{"formula": "Ga2AsCl", "sg": "Pmn21", "case": "(001) in-plane biaxial strain of -2%", "xc": "DFT (PBEsol)", "remark": "without LO-TO splitting", "highest-frequency Γ mode without LO–TO splitting [cm⁻¹]": 294}
{"formula": "In6P3As2Sb", "sg": "P-4m2", "xc": "DFT (PBEsol)", "remark": "without LO-TO splitting", "highest-frequency Γ mode without LO–TO splitting [cm⁻¹]": 306}
{"formula": "RbGaTe2", "sg": "P63/mmc", "xc": "MACE-MPA-0 (machine-learned potential)", "remark": "without LO-TO splitting", "highest-frequency Γ mode without LO–TO splitting [cm⁻¹]": 129}
{"formula": "SrTi2HfO6", "sg": "P4/mmm", "xc": "DFT (PBEsol)", "remark": "without LO-TO splitting", "highest-frequency Γ mode without LO–TO splitting [cm⁻¹]": 847}
{"formula": "PbSi5N8", "sg": "I-4", "xc": "GFN1-xTB (tight binding)", "remark": "without LO-TO splitting", "highest-frequency Γ mode without LO–TO splitting [cm⁻¹]": 885}
{"formula": "LaLuO3", "sg": "P3m1", "xc": "SevenNet-0 (machine-learned potential)", "remark": "without LO-TO splitting", "highest-frequency Γ mode without LO–TO splitting [cm⁻¹]": 515}
{"formula": "GaAlP2", "sg": "R3m", "xc": "PET-MAD-S 1.6+D3(BJ) (machine-learned potential)", "remark": "without LO-TO splitting", "highest-frequency Γ mode without LO–TO splitting [cm⁻¹]": 443}
{"formula": "SnZnO2", "sg": "R3m", "xc": "MACE-MPA-0 (machine-learned potential)", "remark": "without LO-TO splitting", "highest-frequency Γ mode without LO–TO splitting [cm⁻¹]": 471}
{"formula": "ScTa2V", "sg": "Pmm2", "xc": "PET-OMat-S (machine-learned potential)", "remark": "without LO-TO splitting", "highest-frequency Γ mode without LO–TO splitting [cm⁻¹]": 239}
{"formula": "NaAgCl2", "sg": "Amm2", "xc": "PET-OMAD-S (machine-learned potential)", "remark": "without LO-TO splitting", "highest-frequency Γ mode without LO–TO splitting [cm⁻¹]": 210}
{"formula": "NiCuAl4", "sg": "P4/mmm", "xc": "DFT (PBE)", "remark": "without LO-TO splitting", "highest-frequency Γ mode without LO–TO splitting [cm⁻¹]": 359}
{"formula": "InAlPAs", "sg": "R3m", "case": "+3% biaxial strain in the (0001) plane", "xc": "DFT (PBEsol)", "remark": "without LO-TO splitting", "highest-frequency Γ mode without LO–TO splitting [cm⁻¹]": 350}
{"formula": "Ga3AlAs4", "sg": "Amm2", "case": "P = 8 GPa", "xc": "GFN1-xTB (tight binding)", "remark": "without LO-TO splitting", "highest-frequency Γ mode without LO–TO splitting [cm⁻¹]": 390}
{"formula": "HfSSe", "case": "nanosheet, +1.6% in-plane biaxial strain", "xc": "MACE-MPA-0 (machine-learned potential)", "remark": "without LO-TO splitting", "highest-frequency Γ mode without LO–TO splitting [cm⁻¹]": 281}
{"formula": "LaGe2TaO6", "sg": "P4/mmm", "xc": "SevenNet-l3i5 (machine-learned potential)", "remark": "without LO-TO splitting", "highest-frequency Γ mode without LO–TO splitting [cm⁻¹]": 781}
{"formula": "Mn2CdZnO4", "sg": "P4/mmm", "xc": "SevenNet-l3i5 (machine-learned potential)", "remark": "not the ground state; without LO-TO splitting", "highest-frequency Γ mode without LO–TO splitting [cm⁻¹]": 466}
{"formula": "Ga3AlN2Sb2", "sg": "Cmm2", "xc": "PET-MAD-S 1.6 (machine-learned potential)", "remark": "without LO-TO splitting", "highest-frequency Γ mode without LO–TO splitting [cm⁻¹]": 679}
{"formula": "fluorite-type ScH2", "sg": "Fm-3m", "xc": "SevenNet-l3i5 (machine-learned potential)", "remark": "without LO-TO splitting", "highest-frequency Γ mode without LO–TO splitting [cm⁻¹]": 1387}
{"formula": "Fe2PdNi", "sg": "P4/mmm", "xc": "EAM (force field)", "remark": "doubtful: it relaxed to a cell whose proportions differ from the given one's by over 8%; without LO-TO splitting", "highest-frequency Γ mode without LO–TO splitting [cm⁻¹]": 268}
{"formula": "ScNbO4", "sg": "P-4m2", "xc": "SevenNet-0+D3(BJ) (machine-learned potential)", "remark": "without LO-TO splitting", "highest-frequency Γ mode without LO–TO splitting [cm⁻¹]": 650}
{"formula": "CaRu2SnO6", "sg": "R32", "xc": "MACE-MPA-0 (machine-learned potential)", "remark": "without LO-TO splitting", "highest-frequency Γ mode without LO–TO splitting [cm⁻¹]": 542}
{"formula": "Zn3GaN", "sg": "Pm-3m", "xc": "AM05", "remark": "without LO-TO splitting", "highest-frequency Γ mode without LO–TO splitting [cm⁻¹]": 458}
{"formula": "Si3N4", "sg": "Fd-3m", "case": "on the lattice of Ge3N4", "xc": "DFT (PBEsol)", "remark": "without LO-TO splitting", "highest-frequency Γ mode without LO–TO splitting [cm⁻¹]": 726, "measured": "unstrained Si3N4 (beta, P63/m): highest zone-centre phonon = 1045 cm⁻¹ (ceramic, 300 K, micro-Raman)"}
{"formula": "BaBiS2F", "sg": "P4/nmm", "xc": "PET-MAD-S 1.6+D3(BJ) (machine-learned potential)", "remark": "without LO-TO splitting", "highest-frequency Γ mode without LO–TO splitting [cm⁻¹]": 377}